With r2SCAN+rVV10, we obtain for CsAg2Zn2AsTe2 (P-4m2, #115) a calculated E_gap of 0.3 eV. Calculations on KAcS2 (R-3m, #166) (start: r²SCAN) with GW (G0W0@r2SCAN) yield a calculated E_gap of 4.5 eV. Calculations on Na2MgSnSe4 (P4/nbm, #125) with HSE06 yield a calculated E_gap of 1.9 eV. With r2SCANh, we obtain for Sr7PtSn8O24 (P4mm, #99) a calculated E_gap of 2.4 eV. Calculations on Ag2CdGeO4 (I-42m, #121) with HSE06 yield a calculated E_gap of 1.3 eV. With r2SCAN, we obtain for SnO (tin monoxide) (Pca2_1, #29) a calculated E_gap of 2.0 eV. When SnO (P4/nmm) is measured, the band gap is 0.7 eV. Calculations on ThZrO4 (C2/c, #15) with r2SCAN yield a calculated E_gap of 4.8 eV. Calculations on InAlAs2 (P-4m2, #115) with HSE06 yield a calculated E_gap of 0.8 eV.